## M'-LuTaO4 (P2/c)
HSE06@PBE results
calculated band gap: 6.01 eV

## TlSbHf2O6 (Amm2)
mBJ results
calculated band gap: 3.58 eV

## NbMo3S8 (Pmm2), +1.5% shear deformation between [100] and [001]
PBE+D3(BJ) results
calculated band gap: 0.00 eV

## body-centered cubic Mo, under an applied pressure of 5 GPa
r²SCAN+rVV10 results
calculated band gap: 0.00 eV
experiment: Mo (Im-3m) at ambient pressure: band gap = 0 eV (a metal, no gap)

## In2GeSiO7 (Cm), (001) in-plane biaxial strain of -1.5%
DFT-PBEsol results
calculated band gap: 2.52 eV

## GeSi2O6 (C2)
GW (G0W0 from PBE) results
calculated band gap: 7.83 eV

## Na3OI (Pm-3m)
GW (G0W0 from PBE) results
calculated band gap: 3.20 eV

## LiPSe2 (P4/mmm)
DFT-PBE results
calculated band gap: 0.00 eV

## rhombohedral BaTiO3 (R3m), (0001) in-plane biaxial strain of +1.2%
GW (G0W0 from LDA) results
calculated band gap: 4.35 eV
experiment: unstrained BaTiO3 (P4mm): band gap = 3.2 eV

## ScTlSe2 (R-3m)
HSE03 results
calculated band gap: 0.82 eV

## LuF3 (P-3m1), uniaxial strain ε = -1.2% along [0001]
DFT-PBE results
remark: doubtful
calculated band gap: 7.48 eV

## Al3As2Sb (Imm2), uniaxial strain ε = +2.4% along [100]
DFT-PBE results
calculated band gap: 1.11 eV

## SrPbTi2O6 (Amm2), (001) in-plane biaxial strain of -2%
DFT-PBEsol results
calculated band gap: 2.04 eV
experiment: Pb0.5Sr0.5TiO3 (alloy): optical gap = 3.55 eV (film)

## HfPtSe4 (C2/m)
r²SCAN+rVV10 results
calculated band gap: 0.17 eV

## YbC6 (P63/mmc), (0001) in-plane biaxial strain of -1.5%
DFT-PBEsol results
calculated band gap: 0.00 eV
experiment: unstrained YbC6 (P63/mmc): band gap = 0 eV (a metal, no gap)

## AgAlW2O8 (P2/c)
r²SCAN+rVV10 results
calculated band gap: 2.35 eV

## MgZnSSe (P3m1)
DFT-PBEsol results
calculated band gap: 1.79 eV

## BeGeCTe (I212121), (010) in-plane biaxial strain of +1.5%
DFT-PBEsol results
calculated band gap: 0.00 eV

## MgGeSb2 (R-3m)
hybrid DFT (HSE06) results
calculated band gap: 0.00 eV

## AlGaB2N4 (Amm2), +2% strain along the [001] axis, no transverse cell relaxation
HSE06@PBE results
calculated band gap: 4.33 eV

## CuAu-ordered Ga2AsSb (P-4m2), (001) in-plane biaxial strain of +2.4%
PBE0 results
remark: doubtful: the run may have ended in a false, metastable or unconverged electronic or spin state
calculated band gap: 0.35 eV
experiment: unstrained GaAs0.5Sb0.5 (alloy, F-43m): band gap = 0.81 eV

## AlW3Mo4 (P2), +1.2% shear deformation between [010] and [100]
DFT (r2SCAN) results
calculated band gap: 0.00 eV

## SrLaGaO4 (I4mm)
HSE06@PBE results
calculated band gap: 5.24 eV

## W2CoAg (Pmmm), on the lattice of Ru2CoAg
DFT-PBE results
calculated band gap: 0.00 eV

## monoclinic MgWO4, (010)-plane biaxial strain: -3%, cell clamped out of plane
HSE06@PBE results
calculated band gap: 5.16 eV
experiment: MgWO4 (P2/c): optical gap = 4.17 eV (at an unstated temperature, by ultraviolet–visible spectroscopy, on a sample made by solid-state reaction)

## HfTiN (Cmmm), uniaxial strain ε = -2.4% along [010]
rev-vdW-DF2 results
calculated band gap: 0.00 eV

## AgCl (Pm-3m)
PBE0@PBE results
calculated band gap: 2.68 eV
experiment: AgCl (Fm-3m): band gap = 3.2 eV (298 K)

## NiO (R-3m), (0001) in-plane biaxial strain of -1.5%
DFT-PBE results
remark: doubtful
calculated band gap: 0.74 eV
experiment: unstrained NiO (R-3m): band gap = 4.0 eV (powder, O K-edge x-ray emission and absorption)

## CaGa2As2 (P21/c)
DFT-PBEsol results
calculated band gap: 0.90 eV

## L12 Pt3Zn, +3% strain along the [001] axis, no transverse cell relaxation
DFT-PBEsol results
calculated band gap: 0.00 eV

## CeB6 (Pm-3m), uniaxial strain ε = +1% along [111]
DFT-PBE results
calculated band gap: 0.00 eV

## Ni2GaAs (Pmc21), +2% biaxial strain in the (001) plane, other dimensions held
RPBE results
calculated band gap: 0.00 eV